Calculated properties

InGa5As6 (R3) was studied in SevenNet-0 (machine-learned potential), where its atomic volume equals 25 Å3/atom. tetragonal barium metatitanate (P4mm, no. 99) was studied in MACE-MPA-0 (machine-learned potential), where its atomic volume equals 13 Å3/atom. When BaTiO3 (P4mm) is measured, the volume is 12.86 Å³/atom (diffraction). PdNi3Sn4 (Pm) (+3% biaxial strain in the (100) plane, other dimensions held) was studied in DFT (LDA) (remark: doubtful), where its energy difference ΔE with respect to the unstrained lattice equals 22.74 meV/atom. Cu2CeGe2 (I4/mmm, no. 139) was studied in DFT (LDA) (remark: doubtful), where its density of electronic states g(E) within roughly 0.2 eV on either side of the Fermi level equals 1.342 states/eV per atom and its spin polarization ratio near the Fermi energy equals 72.23 %. Al2Ga2SbAs3 (P-4m2, no. 115) was studied in DFT-PBEsol, where its hole effective mass (harmonic mean over directions) equals 0.128 m₀, its VRH shear modulus G equals 37.16 GPa, its Young's modulus E in the Hill approximation equals 93.63 GPa, its second-order elastic constant C11 equals 122.0 GPa and its second-order elastic constant C12 equals 24.89 GPa. Within HSE03, silver chromium disulfide (AgCrS2) (R3m, no. 160) (+2% strain applied along the [0001] axis) is found to have a magnetic moment of 0.8 μ_B/atom. Within DFT (LDA), Cu5Pt (C2/m, no. 12) (+1% strain along the [001] axis, no transverse cell relaxation) is found to have a density of electronic states g(E) within roughly 0.2 eV on either side of the Fermi level of 0.322 states/eV per atom. Within DFT-PBEsol, monoclinic tungstia (P2_1/c, no. 14) (ε_biax = +1.2% in the (100) plane) is found to have an atomic volume of 14 Å3/atom. When unstrained WO3 (P21/c) is measured, the volume is 13.24 Å³/atom (diffraction). LiAgS (Cmcm, no. 63) (ε_biax = +1% in the (010) plane) was studied in DFT (LDA), where its length of lattice vector a equals 4.552 angstrom, its b equals 6.361 angstrom, its unit cell dimension c equals 7.179 angstrom, its calculated density equals 4.694 g/cc, its average nearest-neighbor distance ⟨dNN⟩ equals 2.369 angstrom and its minimum distance from Li to its nearest neighbors equals 2.400 angstrom. WMoCo6 (P-6m2) was studied in SevenNet-0 (machine-learned potential), where its B0 equals 269 GPa. GaAlCu2O4 (P-3m1, no. 164) was studied in MACE-MPA-0 (machine-learned potential), where its VRH shear modulus G equals 64.24 GPa, its Young's modulus E in the Hill approximation equals 168.8 GPa, its second-order elastic constant C11 equals 232.9 GPa, its second-order elastic constant C12 equals 79.47 GPa, its second-order elastic constant C13 equals 86.83 GPa and its second-order elastic constant C33 equals 445.0 GPa. Within DFT-PBE, AlGaInP3 (Imm2, no. 44) (ε_biax = +3% in the (001) plane) is found to have a theoretical lowest direct bandgap of 1.143 eV. Within DFT (LDA), copper(I) gallium oxide (CuGaO2) (R3m, no. 160) is found to have an atomic volume of 11 Å3/atom. In experiments on CuGaO2 (R-3m), the volume is 11.32 Å³/atom (diffraction). TiMo3S8 (P-6m2) was studied in PW91, where its density of electronic states g(E) within roughly 0.4 eV on either side of the Fermi level equals 0.127 states/eV per atom. ordered In0.25Ga0.75Te (P3m1, no. 156) (-0.75% strain applied along the [1-100] axis) was studied in rVV10, where its atomic volume equals 33 Å3/atom. Within DFT-PBE, Pb3Ti3S2O2 (C2, no. 5) is found to have a formation enthalpy of -1.0 eV/atom.